CaPb3 [Pm-3m] / PET-OMAD-S (machine-learned potential) / volume per atom 29 Å³/atom [experiment: volume 29.25 Å³/atom (diffraction)]
CoI2 [P-3m1] / rev-vdW-DF2 / volume per atom 27 Å³/atom
ordered Ge0.5Si0.5C [P-6m2] / DFT (LDA) / volume per atom 14 Å³/atom
MnFePdNi3Pt2 [Amm2] / MACE-MPA-0 (machine-learned potential) / volume per atom 13 Å³/atom
Co2PtNi9 [P-3m1] / EAM (force field) / volume per atom 11 Å³/atom
AlB2-type ZrB2 [P6/mmm] / DFT-PBEsol / volume per atom 10 Å³/atom [experiment: volume 10.18 Å³/atom (diffraction)]
SiGe2N4 [I-42d] / BLYP / volume per atom 11 Å³/atom
Y2Zr2O7 [Fd-3m] / DFT-PBE / volume per atom 13 Å³/atom